* TiCoPtGa in I$\bar{4}$m2, at 2 GPa: DFT (r2SCAN) lattice parameter a 3.867 Å, c lattice constant 7.173 Å, crystallographic density D$_x$ 11.50 g/cm³, ⟨d$_{NN}$⟩ 2.637 Å, shortest center-to-vertex distance in the Ga coordination polyhedron 2.637 Å, maximum distance from Ga to its first-shell neighbors 2.735 Å
* LiIn$_2$NbO$_6$ in R3: r2SCAN+D3(BJ)-ATM computed electronic band gap 3.5 eV
* MoZn$_2$Al in P4/mmm: hybrid DFT (HSE06) D(E) averaged from about 0.2 eV below to about 0.2 eV above E$_F$ 0.409 states/eV per atom, mean magnitude of the group velocity on the Fermi surface 4.932 10⁵ m/s, G$_{VRH}$ 79.01 GPa, E$_{VRH}$ 200.7 GPa, C$_{11}$ 213.3 GPa, C$_{12}$ 112.1 GPa
* InGaBP3 in P63mc: DFT (r2SCAN) (remark: without LO-TO splitting) highest phonon wavenumber at q = 0 (without LO–TO splitting) 701 1/cm
* Ag$_2$InGaSe$_4$ in I$\bar{4}$: PBE0-1/3 computed electronic band gap 2.4 eV [observed: AgGa0.5In0.5Se2 (alloy, I-42d): band gap 1.4 eV (optical transmission edge)]
* anti-Ruddlesden–Popper Ca$_4$Bi$_2$O, +4.5% shear strain between [100] and [001]: DFT (PBEsol) (remark: without LO-TO splitting) highest phonon wavenumber at q = 0 (without LO–TO splitting) 313 1/cm
* InAl6P7 in R3m: PET-OMat-S+D3(BJ) (machine-learned potential) softest optical mode frequency at q = 0 (negative if unstable) 42.24 1/cm
* KRhTe$_2$ in P$\bar{3}$m1: RPA@r2SCAN E$_{form}$ -0.7 eV/atom
* In2GaAl2P5 in I-4m2: OFR2 computed electronic band gap 1.6 eV
* CoBi$_2$O$_6$ in P$\bar{3}$1m, +2.4% uniaxial strain along [0001]: SevenNet-l3i5 (machine-learned potential) softest optical mode frequency at q = 0 (negative if unstable) 42.21 1/cm
* K$_4$Ca$_2$Cd$_2$BiSb$_3$ in Fmm2: hybrid DFT (HSE06) highest Γ-point phonon frequency of the simulation cell 207.1 1/cm, alloy formation enthalpy from the P$\bar{4}$m2 parent compounds K$_2$CaCdSb$_2$ and K$_2$CaCdBi$_2$ 0.937 meV atom⁻¹
* PbCd$_3$Se$_2$Te$_2$ in Cm: DFT (PBEsol) (remark: without LO-TO splitting) highest phonon wavenumber at q = 0 (without LO–TO splitting) 142 1/cm